Computed values

compound	space group	case	method	remark	result	experiment
V2SnO6	No. 162	spins antiparallel between neighbouring (0001) planes	DFT-LDA	-	N(E) within ~0.4 eV of E_F 0.503 states/eV per atom; largest atomic spin magnetic moment 0.667 μB	-
NbCoGe	No. 62	uniaxial strain ∥ [001]: +1.5%	vdW-DF2	-	N(E) within ~0.4 eV of E_F 0.634 states/eV per atom	-
Sc2Ti2BiSb	Cmmm	-	r²SCAN+SOC	-	N(E) within ~0.4 eV of E_F 1.071 states/eV per atom	-
NbCu6Al5	Cmmm	-	GGA-PBEsol	doubtful: it relaxed to a cell whose proportions differ from the given one's by over 8%	N(E) within ~0.4 eV of E_F 0.414 states/eV per atom	-
NiAg	No. 51	magnetic ordering: ferromagnetic	DFT-LDA	-	N(E) within ~0.4 eV of E_F 1.488 states/eV per atom; spin polarization around the Fermi energy -36.26 %; largest atomic spin magnetic moment 0.286 μB	-
HfMn2Zn3	No. 123	-	AM05	-	N(E) within ~0.4 eV of E_F 0.668 states/eV per atom; largest atomic spin magnetic moment 3.190 μB	-
Co2B	Fddd	spins alternating (100) planes	r2SCAN meta-GGA	-	N(E) within ~0.4 eV of E_F 0.716 states/eV per atom; largest atomic spin magnetic moment 1.638 μB; energy relative to the ferromagnetically initialized state 60.37 meV per Co atom	Co2B (tetragonal CuAl2-type, I4/mcm): ordered moment = 0.8 μB (for Co)
TiNbO4	No. 12	-	DFT-LDA	-	N(E) within ~0.4 eV of E_F 0.563 states/eV per atom	-
PuTl3	No. 221	-	DFT-LDA	-	N(E) within ~0.4 eV of E_F 1.740 states/eV per atom; largest atomic spin magnetic moment 5.265 μB	-
Hf4CoP	No. 124	-	GGA-PBEsol	-	N(E) within ~0.4 eV of E_F 0.884 states/eV per atom	-
Pd2AlSn	No. 14	[001] axis strained by -2.4%, remaining dimensions unchanged	r2SCAN meta-GGA	doubtful	N(E) within ~0.4 eV of E_F 0.251 states/eV per atom; energy difference ΔE with respect to the unstrained lattice 6.263 meV/atom	-
Pd3CoPtNi7	No. 25	-	HSE06 hybrid DFT	-	N(E) within ~0.4 eV of E_F 0.371 states/eV per atom; spin polarization around the Fermi energy -40.09 %; largest atomic spin magnetic moment 2.396 μB	-
Mn5FeC2	No. 31	at a pressure of 6 GPa	r2SCAN meta-GGA	-	N(E) within ~0.4 eV of E_F 1.092 states/eV per atom	-
MgMnRu2	No. 166	+1.5% (0001) biaxial strain	HSE06 hybrid DFT	-	N(E) within ~0.4 eV of E_F 0.628 states/eV per atom; spin polarization around the Fermi energy -26.97 %; largest atomic spin magnetic moment 3.821 μB	-
AlVO3	No. 12	uud spin arrangement	GGA-PBEsol	-	N(E) within ~0.4 eV of E_F 0.511 states/eV per atom; spin polarization around the Fermi energy 26.32 %; largest atomic spin magnetic moment 1.647 μB; E − E(FM start) 70.75 meV per V atom	-
VMoP2	No. 156	-	v2-sregTM	-	N(E) within ~0.4 eV of E_F 0.513 states/eV per atom	-